Calculated properties

Sr₃PbO₅ (space group P4̄3m, No. 215) was studied in MS1, where its ΔHf equals -2.14 eV per atom. Cd₄Hg₂SeSTe₄ (space group C222, No. 21) was studied in r2SCAN, where its ΔHf equals -0.49 eV per atom. Zr4S7Se (space group Cm) was studied in r2SCAN (remark: doubtful: it includes the strain energy of another functional's geometry), where its ΔHf equals -1.80 eV per atom. Within r2SCAN, Ru₈Si₃Ge₉ (space group P1, No. 1) (remark: doubtful: the cells may differ in a second way, such as a distortion that only some of them made, so their differences needn't come from the stated change) is found to have a ΔHf of -0.38 eV per atom. Within PET-OMAD-S (machine-learned potential), Cs2AuCuSe2 (space group C2/m) is found to have a ΔHf of -0.72 eV per atom. Within r²SCAN+rVV10, MnPt7Si2 (space group I4/mmm) (remark: not the ground state; doubtful: it includes the strain energy of another functional's geometry) is found to have a ΔHf of -0.67 eV per atom. hexagonal gadolinium oxysulfide was studied in HSE06 (remark: doubtful: it includes the strain energy of another functional's geometry), where its ΔHf equals -3.27 eV per atom. In experiments on it, the formation enthalpy is -1744 kJ/mol, or -3.615 eV/atom (powder, average of compiled experimental values). LaScAl₂ (space group P4/mmm, No. 123) was studied in LDA (remark: doubtful: it includes the strain energy of another functional's geometry), where its ΔHf equals -0.40 eV per atom. MnFe₃ (space group P6₃/mmc, No. 194) was studied in r2SCAN, where its ΔHf equals 0.16 eV per atom. Within SCAN+rVV10, K2Au2ZrTe4 (space group C222) is found to have a ΔHf of -0.85 eV per atom. A 2D sheet of NbS₂ (niobium disulfide) (space group R3m, No. 160) (1L) was studied in r2SCAN (remark: doubtful: it includes the strain energy of another functional's geometry), where its ΔHf equals -1.17 eV per atom. Tl₂MnCl₆ (space group Fm3̄m, No. 225) was studied in LDA, where its ΔHf equals -1.12 eV per atom. Within LAK, stannite Cu₂HgSnSe₄ (space group I4̄2m, No. 121) (remark: doubtful: it includes the strain energy of another functional's geometry) is found to have a ΔHf of -0.30 eV per atom. Within optB88-vdW, AgAl₃As₂Se₂ (space group P4̄m2, No. 115) (remark: doubtful: it includes the strain energy of another functional's geometry) is found to have a ΔHf of -0.59 eV per atom. Ca₁₀LiIn (space group P1̄, No. 2) was studied in HSE06, where its ΔHf equals -0.07 eV per atom. Within PET-MAD-S 1.6 (machine-learned potential), LaInPo₂ (space group Amm2, No. 38) is found to have a ΔHf of -1.06 eV per atom.